Computed values

Crystal, Space group, Case, Functional, Calculated largest gap near EF [eV], Calculated occupied-unoccupied gap [eV], lab value
rhombohedral Li2O6TeTi, R3, -, PBEsol0, 4.750, 4.750, Li2O6TeTi (Pnn2): band gap 3.67 eV
Pb4SSe2Te, P4/mmm, "P substituting for S, 1 in 4", DFT-HSE06, 0.368, 0.000, -